DFT results

Sr2NiH2O2 [I4/mmm] by r2SCAN linear response, Monte Carlo => linear-response Néel temperature TN 593 K
K2MnCl5 [P4/mmm] by r2SCAN linear response, Monte Carlo => linear-response Néel temperature TN 97 K
FeOF [Pca21], transition: Néel by r2SCAN linear response, Monte Carlo => linear-response Néel temperature TN 722 K; vs expt.: FeOF (rutile, P42/mnm): Néel temperature 315 K (approximate, Mössbauer)
CaFe2S4 [I422] by r2SCAN linear response, Monte Carlo => linear-response Néel temperature TN 638 K
In2VTe4 [P-3m1] by r2SCAN linear response, Monte Carlo => linear-response Néel temperature TN 61 K
LuVGe [I4/mmm], transition: Néel by PBE linear response, Monte Carlo => linear-response Néel temperature TN 324 K
BaFe2OSe2 [Pmmn] by r2SCAN linear response, Monte Carlo => linear-response Néel temperature TN 300 K
CsCoScSe3 [Cmcm], transition: Néel by r2SCAN linear response, Monte Carlo => linear-response Néel temperature TN 104 K
MoF3 [Pm-3m] by r2SCAN linear response, Monte Carlo => linear-response Néel temperature TN 410 K; vs expt.: MoF3 (R-3c): Néel temperature 185 K
CsMnHfAsS2 [Cmcm], transition: Néel by r2SCAN linear response, Monte Carlo => linear-response Néel temperature TN 375 K
NiTcO3 [P-31c], transition: Néel by r2SCAN linear response, Monte Carlo => linear-response Néel temperature TN 852 K
BaCrS2 [P4/nmm] by r2SCAN linear response, Monte Carlo => linear-response Néel temperature TN 388 K
La2NiO4 [I4/mmm] by r2SCAN linear response, Monte Carlo => linear-response Néel temperature TN 264 K; vs expt.: La2NiO4 (Cmce): Néel temperature 320 K (roughly, in a field of 1 T, by SQUID magnetometry, on a single crystal)
RbVF4 [P4/mmm] by r2SCAN linear response, Monte Carlo => linear-response Néel temperature TN 45 K
Mn2OSe [P-4m2], transition: Néel by r2SCAN linear response, Monte Carlo => linear-response Néel temperature TN 549 K
Sr3Fe2O5 [Immm] by r2SCAN linear response, Monte Carlo => linear-response Néel temperature TN 238 K
Sr2NiTeO6 [I4/m], transition: Néel by r2SCAN linear response, Monte Carlo => linear-response Néel temperature TN 66 K; vs expt.: Sr2NiTeO6 (monoclinic double perovskite, C2/m): Néel temperature 35 K (powder)
Sr2CuO2Br2 [I4/mmm] by r2SCAN linear response, Monte Carlo => linear-response Néel temperature TN 196 K
Ba2CuNbO6 [Fm-3m], transition: Néel by r2SCAN linear response, Monte Carlo => linear-response Néel temperature TN 227 K
SrOs2O6 [R32] by r2SCAN linear response, Monte Carlo => linear-response Néel temperature TN 821 K
MnCuP [P4/nmm] by r2SCAN linear response, Monte Carlo => linear-response Néel temperature TN 937 K
CaYMnGe2 [Cmcm], transition: Néel by PBE linear response, Monte Carlo => linear-response Néel temperature TN 216 K
Cs2Fe2O3Se [R32], transition: Néel by r2SCAN linear response, Monte Carlo => linear-response Néel temperature TN 1132 K
Rb2CoPtCl6 [P4/mmm] by r2SCAN linear response, Monte Carlo => linear-response Néel temperature TN 431 K